compound  symmetry  case  theory  remark  result  expt.
GeS$_{2}$ (germanium disulphide)  Pnnm  -  LDA  -  cell volume per atom 20 Å3/atom  GeS2 (I-42d): volume = 22.88 Å³/atom (diffraction)
ZnV$_{2}$O$_{6}$ (zinc metavanadate)  C2  -  PBEsol  without LO-TO splitting  highest Γ-point phonon frequency 985 cm-1  ZnV2O6 (C2/m): highest zone-centre phonon = 914 cm⁻¹ (powder, Raman)
LaSc4  I4/mmm  -  PBEsol  -  a-axis lattice constant 3.305 Å; cell parameter along the c axis 23.50 Å; volumetric mass density 4.125 g/cm^3; mean nearest-neighbour distance 3.233 Å; shortest Sc–X distance (X in the first shell) 3.213 Å; longest center-to-vertex distance in the Sc coordination polyhedron 3.466 Å  -
PtAg2Cu3  P2/m  -  PBEsol  -  bulk modulus 165 GPa  -
MgBiAsO$_{4}$  Cm  -  MACE-MPA-0 (machine-learned potential)  -  ΔE$_{f}$ -1.7 eV atom⁻¹  -
Ba$_{3}$Pd$_{3}$Zn$_{3}$CdSi$_{2}$  Cm  -  PBEsol  -  cell volume per atom 24 Å3/atom  -
ordered Cs$_{2}$Si$_{0.5}$Ge$_{0.5}$S$_{3}$  Cm  pressure: 4 GPa  MVS  -  computed minimum vertical band gap 3.514 eV  -
SrLaCo$_{2}$N$_{2}$  P$\bar{4}$m2  -  PET-OMat-S (machine-learned potential)  -  bulk modulus 117 GPa  -